cubic potassium metatantalate, under 15 GPa pressure / GGA-PBEsol (remark: doubtful) / average κ_L at room temperature: 18.75 W/m·K / κ_l,avg (300 K, no isotope scattering): 18.84 W/m·K; vs observed: KTaO3 (Pm-3m) at ambient pressure: thermal conductivity 13.1 W/(m K) (300 K)
cadmium monosulfide (CdS) [No. 186] / GGA-PBEsol / compression modulus: 62 GPa; vs observed: CdS (wurtzite, P63mc): bulk modulus 62 GPa (298 K)